First-principles data

Crystal  Symmetry  System  Method  Remark  Result  experiment
In2Al3P3As2  Imm2  -  r²SCAN+SOC  -  computed largest energy gap near the Fermi level 1.628 eV; computed ε(lowest unoccupied) − ε(highest occupied) 1.628 eV  -
CaSb2S4  P1  neutral calcium on the antimony site (CaSb) (site 2 of 4), 28-atom cell  r2SCAN  -  computed largest energy gap near the Fermi level 1.458 eV; computed ε(lowest unoccupied) − ε(highest occupied) 0.000 eV  -
Cs2ThI6  P-3m1  -  HSE06  -  computed largest energy gap near the Fermi level 4.069 eV; computed ε(lowest unoccupied) − ε(highest occupied) 4.069 eV  -
NiRe2O8  P-3m1  neutral nickel on the rhenium site (NiRe), 33-atom cell  rVV10  doubtful  computed largest energy gap near the Fermi level 0.514 eV  -
ScAgZrS4  Imma  neutral sulfur vacancy defect (VS) (next to 1 Ag, 1 Sc and 2 Zr), 28-atom cell  PBEsol  -  computed largest energy gap near the Fermi level 0.625 eV; computed ε(lowest unoccupied) − ε(highest occupied) 0.625 eV  -
cubic perovskite SrSiO3  -  hydrogen dopant on an oxygen site (HO), 1 in 24  HSE06  -  computed largest energy gap near the Fermi level 2.972 eV; computed ε(lowest unoccupied) − ε(highest occupied) 1.471 eV; total magnetization of the cell 1 Bohr magnetons; maximum spin magnetic moment on a single atom 0.159 Bohr magnetons  -
BaC2  C2/c  -  vdW-DF-cx  -  computed largest energy gap near the Fermi level 2.064 eV; computed ε(lowest unoccupied) − ε(highest occupied) 2.064 eV  -
Na2Al2SSe3  C2  -  HSE06  -  computed largest energy gap near the Fermi level 3.917 eV; computed ε(lowest unoccupied) − ε(highest occupied) 3.917 eV  -
LiNi2IO6  R3  neutral oxygen vacancy defect (VO) (4-fold site), 40-atom cell  HSE06  -  computed largest energy gap near the Fermi level 1.282 eV; computed ε(lowest unoccupied) − ε(highest occupied) 1.282 eV; total magnetization of the cell 0.000 Bohr magnetons; maximum spin magnetic moment on a single atom 1.697 Bohr magnetons  -
RbTaSBr4  C2  neutral O interstitial, 28-atom cell  HSE06+D3(BJ)  -  computed largest energy gap near the Fermi level 2.312 eV; computed ε(lowest unoccupied) − ε(highest occupied) 2.312 eV  -
hexagonal WSi2  -  -  HSE06  -  computed largest energy gap near the Fermi level 0.444 eV; computed ε(lowest unoccupied) − ε(highest occupied) 0.444 eV  WSi2 (hexagonal, P6222): band gap = 0.4 eV (film, resistivity vs temperature)
β-Y2Si2O7  C2/m  zinc dopant on a silicon site (ZnSi), 1 in 6  r²SCAN+D3(BJ)  -  computed largest energy gap near the Fermi level 4.505 eV; computed ε(lowest unoccupied) − ε(highest occupied) 0.463 eV  -
Zr3PbO8  I-42m  neutral zirconium vacancy defect (VZr) (8-fold site), 24-atom cell  HSE06  -  computed largest energy gap near the Fermi level 1.954 eV; computed ε(lowest unoccupied) − ε(highest occupied) 1.954 eV; total magnetization of the cell 4 Bohr magnetons; maximum spin magnetic moment on a single atom 0.834 Bohr magnetons  -
Ba2LaTaO6  C2/m  hafnium dopant on a lanthanum site (HfLa), 1 in 4  HSE06  doubtful: a missing or small moment may come from starting with too little spin, or none  computed largest energy gap near the Fermi level 4.650 eV; total magnetization of the cell 0.000 Bohr magnetons; maximum spin magnetic moment on a single atom 0.000 Bohr magnetons  -
wolframite InNbO4  -  platinum dopant on an indium site (PtIn), 1 in 8  HSE06  -  computed largest energy gap near the Fermi level 1.898 eV; computed ε(lowest unoccupied) − ε(highest occupied) 1.898 eV; total magnetization of the cell 1 Bohr magnetons; maximum spin magnetic moment on a single atom 0.577 Bohr magnetons  -
AgCu2PS4  Pmn2_1  -  LDA  -  computed largest energy gap near the Fermi level 1.013 eV; computed ε(lowest unoccupied) − ε(highest occupied) 1.013 eV  -
SrI2  Pbca  chlorine dopant on an iodine site (ClI) (3-fold site), 1 in 16  HSE06  -  computed largest energy gap near the Fermi level 4.730 eV; computed ε(lowest unoccupied) − ε(highest occupied) 4.730 eV  -
BaGa2B2O7  Cmcm  -  evGW0@r²SCAN  -  computed largest energy gap near the Fermi level 6.955 eV; computed ε(lowest unoccupied) − ε(highest occupied) 6.955 eV  -
K2NiF4-type K2ZnF4  -  sulfur dopant on a fluorine site (SF) (6-fold site), 1 in 20  r2SCAN  -  computed largest energy gap near the Fermi level 3.536 eV; computed ε(lowest unoccupied) − ε(highest occupied) 0.792 eV  -
InGaAl2O6  R3m  -  PBEsol+D3  -  computed largest energy gap near the Fermi level 2.331 eV; computed ε(lowest unoccupied) − ε(highest occupied) 2.331 eV  -
MgGaAlO4  Cm  zinc dopant on an aluminum site (ZnAl) (6-fold site), 1 in 8  DD-PBE0  -  computed largest energy gap near the Fermi level 3.962 eV; computed ε(lowest unoccupied) − ε(highest occupied) 2.454 eV; total magnetization of the cell 1 Bohr magnetons; maximum spin magnetic moment on a single atom 0.305 Bohr magnetons  -
In2S3  Cm  neutral In vacancy, 35-atom cell  DD-PBE0  doubtful  computed largest energy gap near the Fermi level 1.353 eV  undoped In2S3 (I41/amd): band gap = 2.12 eV (powder, optical characterisation)
ScAl4N5  Cm  C substituting for N (site 4 of 5), 1 in 15  DD-r²SCANH  doubtful  computed largest energy gap near the Fermi level 3.032 eV  Al0.8Sc0.2N (alloy, P63mc): band gap = 5.0 eV (film, absorption edge from spectroscopic ellipsometry)
Mg6SnO8  Fm-3m  silver dopant on a magnesium site (AgMg), 1 in 24  r²SCAN+rVV10  -  computed largest energy gap near the Fermi level 2.823 eV; computed ε(lowest unoccupied) − ε(highest occupied) 0.494 eV  -